DFT results

GeSbSe3 (R-3), +1% uniaxial strain along [1-100], other dimensions held; HSE06+D3(BJ); theoretical lowest direct band-gap energy E_dir 0.366 eV; energy difference ΔE with respect to the unstrained lattice 0.679 meV per atom; stress along the uniaxial loading direction (positive for tension) 0.860 GPa
InAl3P4 (Pmm2, #25); HISS; theoretical lowest direct band-gap energy E_dir 2.500 eV
powellite (CaMoO4); r²SCANh; theoretical lowest direct band-gap energy E_dir 4.820 eV [expt.: band gap = 4.5 eV (tetragonal scheelite, single crystal, optical absorption)]
Cd6ZnTe7 (R3m); PBEsol; theoretical lowest direct band-gap energy E_dir 0.631 eV
KLiS (P-6m2, #187); QSGW; theoretical lowest direct band-gap energy E_dir 5.180 eV
TlScF6 (R-3); HISS; theoretical lowest direct band-gap energy E_dir 7.844 eV
FrK3Br4 (Cmmm, #65); r²SCAN+SOC; theoretical lowest direct band-gap energy E_dir 4.507 eV
rocksalt BaSe (Fm-3m, #225); r²SCAN+SOC; theoretical lowest direct band-gap energy E_dir 2.356 eV [expt.: smallest direct gap = 3.66 eV (NaCl type, single crystal, 2 K, direct gap at X point)]
trigonal Se, under biaxial strain of +0.8% in the (11-20) plane; HSE06+D3(BJ); theoretical lowest direct band-gap energy E_dir 1.700 eV [expt.: unstrained Se (P3221): smallest direct gap = 1.95 eV (at an unstated temperature)]
Pb5S3Se2 (R-3m, #166); HSE06; theoretical lowest direct band-gap energy E_dir 0.803 eV
Sr2Lu2Cu2Se3S3 (Cm, #8), ε_[010] = +1.5%, uniaxial; HSE03+SOC; theoretical lowest direct band-gap energy E_dir 2.104 eV
InGaSb2 (P-4m2, #115), +3.6% shear, axes [110] and [001]; HSE06; theoretical lowest direct band-gap energy E_dir 0.272 eV [expt.: unstrained Ga0.5In0.5Sb (alloy, F-43m): band gap = 0.43 eV]
CuZn2GaTe4 (I-42m), -1.6% biaxial strain in the (100) plane; PBEsol; theoretical lowest direct band-gap energy E_dir 0.726 eV
La4N2S3 (C2/c), -1.5% uniaxial strain along [010]; DD-PBE0; theoretical lowest direct band-gap energy E_dir 2.826 eV
Mg2GeSiAs4 (I-4, #82); HSE06; theoretical lowest direct band-gap energy E_dir 1.913 eV; directional harmonic mean hole mass ⟨1/mh*⟩⁻¹ 0.244 m_0; arithmetic mean of the Voigt and Reuss shear moduli 30.81 GPa; modulus of elasticity (Hill average) 79.43 GPa; single-crystal elastic constant C11 99.21 GPa; single-crystal elastic constant C12 44.86 GPa
CsLuO2 (P6_3/mmc, #194); HSE06; theoretical lowest direct band-gap energy E_dir 4.399 eV
LuZnAsO (R-3m); LDA (VWN); theoretical lowest direct band-gap energy E_dir 0.317 eV
Sr2HfZrO6 (Pm, #6); HSE06; theoretical lowest direct band-gap energy E_dir 5.190 eV
zinc-blende AlAs (F-43m); HSE06; theoretical lowest direct band-gap energy E_dir 2.874 eV [expt.: smallest direct gap = 3.13 eV]
Rb2AcYS4 (P2/m), on the lattice of Rb2AcYSe4; r2SCAN; theoretical lowest direct band-gap energy E_dir 3.030 eV
SiBr2Cl (C2/m, #12), at p = 1 GPa; GW (G₀W₀@HSE06); theoretical lowest direct band-gap energy E_dir 7.128 eV
Rb2TeS2 (Cmc2_1, #36), (001)-plane biaxial strain: +3%, cell clamped out of plane; B3PW91; theoretical lowest direct band-gap energy E_dir 2.361 eV
K2AcLaSe4 (P2/m, #10); SCAN+rVV10; theoretical lowest direct band-gap energy E_dir 2.693 eV
Li3LaBi2 (P-3m1, #164); LAK; theoretical lowest direct band-gap energy E_dir 0.890 eV